Computed values

formula	space group	case	theory	remark	result	measured
LaLuCu2O2Se2	P4mm	As substituting for Se (site 2 of 2), 1 in 8	GGA-PBEsol	-	calculated largest energy gap near the Fermi level 0.847 eV; calculated occupied-unoccupied gap 0.000 eV	-
Mg4RbSb3	R-3m	V_{Sb}× defect (4-fold site), 32-atom supercell	HSE	-	calculated largest energy gap near the Fermi level 1.110 eV; calculated occupied-unoccupied gap 0.000 eV	-
Bi3SbSe3	P21/m	As substituting for Bi (next to 1 Sb and 5 Se), 1 in 12	r2SCAN+rVV10	doubtful: the cells may differ in a second way, such as a distortion that only some of them made, so their differences needn't come from the stated change	calculated largest energy gap near the Fermi level 0.698 eV; calculated occupied-unoccupied gap 0.698 eV	-
ordered Cs0.75Rb0.25Br	Im-3m	I_{Br} defect, site fraction 1/16	HSE	-	calculated largest energy gap near the Fermi level 5.098 eV; calculated occupied-unoccupied gap 5.098 eV	-
PbIn2CaCl6	R3	In_{i}× defect, 30-atom supercell	HSE	doubtful	calculated largest energy gap near the Fermi level 0.664 eV	-
Li2AcBS4	I-42m	La substituting for Ac, 1 in 4	HSE	-	calculated largest energy gap near the Fermi level 2.753 eV; calculated occupied-unoccupied gap 2.753 eV	-
Al6GaPAs6	R3m	P_{Al}× defect (site 5 of 6), 42-atom supercell	GW (G0W0@PBE)	-	calculated largest energy gap near the Fermi level 0.766 eV; calculated occupied-unoccupied gap 0.449 eV	-
Bi3InSe6	Cmc21	-	B1WC	-	calculated largest energy gap near the Fermi level 1.648 eV; calculated occupied-unoccupied gap 1.648 eV	Bi1.5In0.5Se3 (alloy, R-3m): band gap 0.6 eV (film, optical)
Y2BaO4	Fd-3m	-	r²SCAN	-	calculated largest energy gap near the Fermi level 3.894 eV; calculated occupied-unoccupied gap 3.894 eV	-
Cd11Sr2C13N26	P-1	dopants on mutually distant sites	HSE	-	calculated largest energy gap near the Fermi level 3.678 eV; calculated occupied-unoccupied gap 3.678 eV; E(pair) − E(isolated defects) -0.050 eV	-
NbAsO5	P4/n	Zr_{Nb} defect, site fraction 1/4	SCAN0	-	calculated largest energy gap near the Fermi level 3.231 eV; calculated occupied-unoccupied gap 2.744 eV; net spin magnetization integrated over the cell 1 μB; largest atomic spin magnetic moment 0.741 μB	-
Sn3Pb5SeTe7	Cm	V_{Pb}× defect (site 2 of 5), 48-atom supercell	HSE	-	calculated largest energy gap near the Fermi level 0.803 eV; calculated occupied-unoccupied gap 0.000 eV	-
WSrO4	C2/c	Ga_{W} defect, site fraction 1/4	B1WC	-	calculated largest energy gap near the Fermi level 3.478 eV; calculated occupied-unoccupied gap 0.754 eV; net spin magnetization integrated over the cell 3 μB; largest atomic spin magnetic moment 0.645 μB	-
InLiRb2F6	Fm-3m	V_{Rb}× defect, 40-atom supercell	r²SCAN	-	calculated largest energy gap near the Fermi level 6.493 eV; calculated occupied-unoccupied gap 0.000 eV	-
TiPbO3	C2/c	Ge_{Pb} defect (site 2 of 2), site fraction 1/8	RS-DDH	-	calculated largest energy gap near the Fermi level 4.068 eV; calculated occupied-unoccupied gap 4.068 eV	-
AgAlTe2	I-42d	Cr substituting for Al, 1 in 10	HSE	-	calculated largest energy gap near the Fermi level 1.211 eV; net spin magnetization integrated over the cell 3 μB; largest atomic spin magnetic moment 3.623 μB	undoped AgAlTe2 (I-42d): band gap 2.27 eV